{"formula": "MoSSe", "sg": "P-6m2", "xc": "HSE06@PBE", "computed energy gap [eV]": 1.21, "experimental value": "MoSSe (P3m1): optical gap 1.68 eV (film, 1 layer, photoluminescence)"}
{"formula": "VSr2InO6", "sg": "P4/mmm", "xc": "TPSS", "remark": "doubtful: it includes the strain energy of another functional's geometry", "E_form [eV atom⁻¹]": -2.38}
{"formula": "δ-HfN", "xc": "vdW-DF-cx", "B0 [GPa]": 281, "experimental value": "bulk modulus 260 GPa"}
{"formula": "TaFeBa2O6", "sg": "P4/mmm", "case": "+4.5% shear strain between [001] and [110]", "xc": "LDA", "average nearest-neighbour interatomic distance [Å]": 2.113, "shortest center-to-vertex distance in the Ba coordination polyhedron [Å]": 2.660, "longest Ba–X distance (X = first-shell neighbor) [Å]": 3.007}